Mg3HgTe4 (P-43m)
functional: DFT (r2SCAN)
remark: doubtful: two programs disagree under PBEsol
mean lattice thermal conductivity at 300 K: 2.640 W/(m K)

zinc blende ZnTe
functional: DFT (r2SCAN)
mean lattice thermal conductivity at 300 K: 21.35 W/(m K)
mean lattice thermal conductivity at 300 K with a single isotope of each element: 22.38 W/(m K)
measured: thermal conductivity 0.18 W/(cm K) (cubic, 300 K)

Mg$_2$SeTe (R$\bar{3}$m), under 4 GPa pressure
functional: DFT (PBEsol)
remark: doubtful
mean lattice thermal conductivity at 300 K: 5.397 W/(m K)
lattice thermal conductivity across the c axis at 300 K: 5.183 W/(m K)
lattice thermal conductivity along the c axis at 300 K: 5.825 W/(m K)
mean lattice thermal conductivity at 300 K with a single isotope of each element: 5.546 W/(m K)

CdAs$_2$ (I4$_1$22), -0.8% [110] uniaxial strain
functional: PET-OMat-S (machine-learned potential)
mean lattice thermal conductivity at 300 K: 1.958 W/(m K)
lattice thermal conductivity across the c axis at 300 K: 1.455 W/(m K)
lattice thermal conductivity along the c axis at 300 K: 2.966 W/(m K)
mean lattice thermal conductivity at 300 K with a single isotope of each element: 1.967 W/(m K)

AlSiCN (P3m1), (11$\bar{2}$0) in-plane biaxial strain of +1.5%
functional: PET-OMAD-S+D3(BJ) (machine-learned potential)
mean lattice thermal conductivity at 300 K: 253.4 W/(m K)
lattice thermal conductivity across the c axis at 300 K: 284.4 W/(m K)
lattice thermal conductivity along the c axis at 300 K: 191.6 W/(m K)
mean lattice thermal conductivity at 300 K with a single isotope of each element: 261.4 W/(m K)

GaAl3N4 (P3m1), at 5 GPa
functional: PET-OMat-S (machine-learned potential)
mean lattice thermal conductivity at 300 K: 155.7 W/(m K)
lattice thermal conductivity across the c axis at 300 K: 193.0 W/(m K)
lattice thermal conductivity along the c axis at 300 K: 80.93 W/(m K)
mean lattice thermal conductivity at 300 K with a single isotope of each element: 162.6 W/(m K)

KRbMg2P2 (P4mm)
functional: PET-OMat-S (machine-learned potential)
mean lattice thermal conductivity at 300 K: 2.443 W/(m K)
lattice thermal conductivity across the c axis at 300 K: 3.220 W/(m K)
lattice thermal conductivity along the c axis at 300 K: 0.889 W/(m K)
mean lattice thermal conductivity at 300 K with a single isotope of each element: 2.472 W/(m K)

Mg$_3$ZnO$_4$ (Pmm2), under 4 GPa pressure
functional: DFT (r2SCAN)
mean lattice thermal conductivity at 300 K: 33.30 W/(m K)
mean lattice thermal conductivity at 300 K with a single isotope of each element: 34.66 W/(m K)

In$_2$SbBi (P$\bar{4}$m2)
functional: DFT (PBEsol)
remark: doubtful: two programs disagree under PBEsol
mean lattice thermal conductivity at 300 K: 4.510 W/(m K)
lattice thermal conductivity along the c axis at 300 K: 4.355 W/(m K)
mean lattice thermal conductivity at 300 K with a single isotope of each element: 4.516 W/(m K)

SrMg$_2$P$_2$ (P$\bar{3}$m1)
functional: DFT (r2SCAN)
mean lattice thermal conductivity at 300 K: 7.756 W/(m K)
lattice thermal conductivity across the c axis at 300 K: 8.339 W/(m K)
lattice thermal conductivity along the c axis at 300 K: 6.590 W/(m K)
mean lattice thermal conductivity at 300 K with a single isotope of each element: 7.872 W/(m K)

HgZnTe$_2$ (P$\bar{4}$m2), (001) in-plane biaxial strain of -1.5%
functional: PET-OMat-S (machine-learned potential)
mean lattice thermal conductivity at 300 K: 1.652 W/(m K)
lattice thermal conductivity across the c axis at 300 K: 1.840 W/(m K)
lattice thermal conductivity along the c axis at 300 K: 1.276 W/(m K)
mean lattice thermal conductivity at 300 K with a single isotope of each element: 1.665 W/(m K)

chalcopyrite AgAlSe$_2$
functional: DFT (r2SCAN)
remark: doubtful: two programs disagree under PBEsol
mean lattice thermal conductivity at 300 K: 0.938 W/(m K)
lattice thermal conductivity across the c axis at 300 K: 1.001 W/(m K)
mean lattice thermal conductivity at 300 K with a single isotope of each element: 0.942 W/(m K)

GeO2 (Pnma)
functional: PET-OMat-S (machine-learned potential)
mean lattice thermal conductivity at 300 K: 10.32 W/(m K)
mean lattice thermal conductivity at 300 K with a single isotope of each element: 10.46 W/(m K)
measured: GeO2 (P42/mnm): thermal conductivity 52.9 W/(m K) (film, 1100 nm, along c, 300 K, time-domain thermoreflectance)

InAl2P2Sb (Cm), +1.2% uniaxial strain along [100]
functional: PET-OMat-S (machine-learned potential)
mean lattice thermal conductivity at 300 K: 17.61 W/(m K)
mean lattice thermal conductivity at 300 K with a single isotope of each element: 17.73 W/(m K)

ScAlN2 (Pmn21)
functional: PET-OMAD-S (machine-learned potential)
mean lattice thermal conductivity at 300 K: 52.17 W/(m K)
mean lattice thermal conductivity at 300 K with a single isotope of each element: 52.20 W/(m K)

TlBiS$_2$ (R$\bar{3}$m)
functional: DFT (r2SCAN)
mean lattice thermal conductivity at 300 K: 0.991 W/(m K)
lattice thermal conductivity across the c axis at 300 K: 1.125 W/(m K)
lattice thermal conductivity along the c axis at 300 K: 0.722 W/(m K)
mean lattice thermal conductivity at 300 K with a single isotope of each element: 0.991 W/(m K)
measured: thermal conductivity 0.875 W/(m K) (300 K)

bromellite (BeO)
functional: DFT (r2SCAN)
mean lattice thermal conductivity at 300 K: 352.8 W/(m K)
lattice thermal conductivity across the c axis at 300 K: 355.4 W/(m K)
lattice thermal conductivity along the c axis at 300 K: 347.5 W/(m K)
mean lattice thermal conductivity at 300 K with a single isotope of each element: 360.9 W/(m K)
measured: thermal conductivity 250 W/(m K) (wurtzite, ceramic), thermal conductivity 370 W/(m K) (bromellite, in the basal plane), thermal conductivity 272 W/(m K) (ceramic, 300 K, 2% porosity)

NaCaP (P4/nmm)
functional: DFT (r2SCAN)
mean lattice thermal conductivity at 300 K: 4.949 W/(m K)
lattice thermal conductivity across the c axis at 300 K: 4.763 W/(m K)
lattice thermal conductivity along the c axis at 300 K: 5.323 W/(m K)
mean lattice thermal conductivity at 300 K with a single isotope of each element: 4.995 W/(m K)

B$_2$AsP (P3m1), periodic 3/3 multilayer
functional: DFT (PBEsol)
mean lattice thermal conductivity at 300 K: 310.4 W/(m K)
lattice thermal conductivity across the c axis at 300 K: 416.9 W/(m K)
lattice thermal conductivity along the c axis at 300 K: 97.37 W/(m K)
mean lattice thermal conductivity at 300 K with a single isotope of each element: 334.7 W/(m K)

LiSrP (P$\bar{6}$m2)
functional: PET-OMat-S (machine-learned potential)
mean lattice thermal conductivity at 300 K: 3.043 W/(m K)
lattice thermal conductivity across the c axis at 300 K: 2.930 W/(m K)
lattice thermal conductivity along the c axis at 300 K: 3.269 W/(m K)
mean lattice thermal conductivity at 300 K with a single isotope of each element: 3.054 W/(m K)

Si2Ge3 (R3m)
functional: PET-OMAD-S (machine-learned potential)
mean lattice thermal conductivity at 300 K: 38.47 W/(m K)
lattice thermal conductivity across the c axis at 300 K: 44.23 W/(m K)
mean lattice thermal conductivity at 300 K with a single isotope of each element: 43.91 W/(m K)

rock salt BaSe (Fm$\bar{3}$m)
functional: DFT (PBEsol)
mean lattice thermal conductivity at 300 K: 8.265 W/(m K)
mean lattice thermal conductivity at 300 K with a single isotope of each element: 8.492 W/(m K)

InAlPAs (P3m1), under 1 GPa pressure
functional: PET-MAD-S 1.6 (machine-learned potential)
mean lattice thermal conductivity at 300 K: 34.84 W/(m K)
lattice thermal conductivity across the c axis at 300 K: 37.35 W/(m K)
lattice thermal conductivity along the c axis at 300 K: 29.82 W/(m K)
mean lattice thermal conductivity at 300 K with a single isotope of each element: 34.93 W/(m K)

ScInGa$_2$N$_4$ (P3m1)
functional: PET-OMat-S (machine-learned potential)
mean lattice thermal conductivity at 300 K: 42.28 W/(m K)
lattice thermal conductivity across the c axis at 300 K: 51.82 W/(m K)
lattice thermal conductivity along the c axis at 300 K: 23.20 W/(m K)
mean lattice thermal conductivity at 300 K with a single isotope of each element: 43.71 W/(m K)

BeMgSn$_2$As$_4$ (I$\bar{4}$)
functional: DFT (r2SCAN)
remark: doubtful
mean lattice thermal conductivity at 300 K: 15.54 W/(m K)
lattice thermal conductivity across the c axis at 300 K: 15.77 W/(m K)
lattice thermal conductivity along the c axis at 300 K: 15.08 W/(m K)
mean lattice thermal conductivity at 300 K with a single isotope of each element: 16.17 W/(m K)

AlOCl (Pmmn)
functional: PET-OMat-S+D3(BJ) (machine-learned potential)
mean lattice thermal conductivity at 300 K: 17.09 W/(m K)
mean lattice thermal conductivity at 300 K with a single isotope of each element: 17.58 W/(m K)

beta-GaN
functional: DFT (PBEsol)
mean lattice thermal conductivity at 300 K: 201.3 W/(m K)
mean lattice thermal conductivity at 300 K with a single isotope of each element: 278.8 W/(m K)
measured: GaN (phase not stated): thermal conductivity 230 W/(m K) (single crystal, 298 K, freestanding, 200 um thick, steady-state four-probe)

SnGe$_5$Si$_2$ (P3m1)
functional: PET-OMat-S (machine-learned potential)
remark: metallic, and in good metals electrons carry most of the heat; the lattice part leaves out scattering by electrons, so may be too high
mean lattice thermal conductivity at 300 K: 19.18 W/(m K)
lattice thermal conductivity across the c axis at 300 K: 22.95 W/(m K)
lattice thermal conductivity along the c axis at 300 K: 11.63 W/(m K)
mean lattice thermal conductivity at 300 K with a single isotope of each element: 20.99 W/(m K)

Cu3AsTe4 (I-42m), -1% uniaxial strain along [100]
functional: PET-OMat-S (machine-learned potential)
remark: metallic, and in good metals electrons carry most of the heat; the lattice part leaves out scattering by electrons, so may be too high
mean lattice thermal conductivity at 300 K: 4.068 W/(m K)
lattice thermal conductivity across the c axis at 300 K: 4.391 W/(m K)
lattice thermal conductivity along the c axis at 300 K: 3.422 W/(m K)
mean lattice thermal conductivity at 300 K with a single isotope of each element: 4.124 W/(m K)
measured: unstrained Cu3AsTe4 (phase not stated): thermal conductivity 5.9 W/(m K) (300 K)

BiSbTe3 (P21/m)
functional: PET-OMAD-S (machine-learned potential)
mean lattice thermal conductivity at 300 K: 0.844 W/(m K)
mean lattice thermal conductivity at 300 K with a single isotope of each element: 0.846 W/(m K)
measured: BiSbTe3 (R-3m): thermal conductivity 1 W/(m K) (lattice part, p-type)

zinc blende HgTe, (001) in-plane biaxial strain of +2.4%
functional: DFT (r2SCAN)
remark: doubtful: two programs disagree under PBEsol
mean lattice thermal conductivity at 300 K: 1.502 W/(m K)
lattice thermal conductivity across the c axis at 300 K: 1.516 W/(m K)
lattice thermal conductivity along the c axis at 300 K: 1.476 W/(m K)
mean lattice thermal conductivity at 300 K with a single isotope of each element: 1.506 W/(m K)
measured: HgTe (F-43m): thermal conductivity 2 W/(m K) (298 K, undoped); unstrained HgTe (F-43m): thermal conductivity 0.02 W/(cm K); unstrained HgTe (sphalerite, F-43m): thermal conductivity 2 W/(m K) (300 K)

Cd3SSe2 (Cmc21)
functional: PET-OMat-S+D3(BJ) (machine-learned potential)
mean lattice thermal conductivity at 300 K: 5.368 W/(m K)
mean lattice thermal conductivity at 300 K with a single isotope of each element: 5.521 W/(m K)